Computed values

Compound  Symmetry  System  Theory  Remark  Result  lab value
FePTe  P2_1/c, monoclinic  -  HSEsol  -  atomic volume 15.8 Å³/atom  -
ScPdGe  P-62m, hexagonal  on the lattice of TiPdGe  HSE06 hybrid DFT  -  mean density of states in a window of roughly ±0.2 eV centred on EF 0.414 states/eV per atom  -
Hf2AlN3  Immm, orthorhombic  -  DFT-LDA  doubtful: it includes the strain energy of another functional's geometry  ΔEf -1.84 eV per atom  -
Nb6InSn  Pm-3  -  PET-MAD-S 1.6 (machine-learned potential)  -  atomic volume 18.8 Å³/atom  -
SnGeSi4  I-4m2, tetragonal  +2.4% shear strain between [110] and [001]  PET-OMAD-S (machine-learned potential)  -  E_strained − E_unstrained 1.883 meV/atom; τ 1.114 GPa  -
C49 titanium disilicide  Cmcm, orthorhombic  +4.5% uniaxial strain along [001]  DFT-LDA  -  atomic volume 14.0 Å³/atom  unstrained TiSi2 (Fddd): volume = 14.14 Å³/atom (diffraction)
Cu2TiS3  C2/m, monoclinic  -  DFT (PBEsol)  -  GH 30.74 GPa; aggregate Young's modulus Y (VRH) 80.18 GPa; Poisson's ratio (Voigt–Reuss–Hill average) 0.304; longitudinal sound speed in the polycrystalline material 4.889 km s⁻¹; polycrystalline shear wave velocity 2.594 km s⁻¹  -
Hf3NiIr2Cu3Al3  Imm2, orthorhombic  -  DFT (PBEsol)  -  bulk elastic modulus 177 GPa  -
HgGeS  P3m1, trigonal  -2.4% biaxial strain in the (0001) plane  BEEF-vdW  -  calculated smallest direct gap 1.760 eV  -
Al2In2AsSb3  C2, monoclinic  -  DFT (PBEsol)  -  theoretical Vickers hardness (Hv, empirical model) 3.981 GPa; longitudinal sound speed in the polycrystalline material 4.158 km s⁻¹; polycrystalline shear wave velocity 2.294 km s⁻¹; ΘD (elastic) 245.0 K  -
MnPd  P4/mmm  -  PBEsol+DMFT  -  long-time d-shell moment in the paramagnet (maximum over sites) 3.911 μ_B; largest unscreened (instantaneous) d-shell local moment 3.998 μ_B  -
Ba2SrCa3As6  R32  -  PET-MAD-S 1.6+D3(BJ) (machine-learned potential)  -  polycrystalline shear wave velocity 2.406 km s⁻¹; ΘD (elastic) 256.4 K  -